Calculated properties

kawazulite (Bi₂Te₂Se), two-dimensional structure, N = 2 layers | HSEsol | calculated band gap Eg: 0.93 eV; vs experiment: Bi2Te2Se (R-3m): band gap = 0.3 eV (n-type)
SrZrO₃ in #74 | HSE06@PBE | calculated band gap Eg: 5.43 eV
GeSiO4 in P21/c, (001) surface, 9.4 Å film | DFT-HSE06 | calculated band gap Eg: 4.37 eV
Zr₂TaC₃ in #139, (001)-oriented surface, 13.8 Å slab | DFT-PBEsol | calculated band gap Eg: 0.00 eV
PtPdGe₂ in #31, (100)-oriented surface, 3.6 Å slab | DFT-PBE | calculated band gap Eg: 0.00 eV
MgBr2, sheet | HSE06@PBE | calculated band gap Eg: 6.20 eV
ordered W₀.₅Mo₀.₅Se₁.₅Te₀.₂₅S₀.₂₅ in #156 | HSE06@PBE | calculated band gap Eg: 0.84 eV
ZrSe₂ in #194, two-dimensional structure, N = 2 layers | PBE+D3(BJ) | calculated band gap Eg: 0.41 eV; vs experiment: ZrSe2 (P-3m1): band gap = 1.1 eV (film, doped, 1 layer, 300 K, ARPES)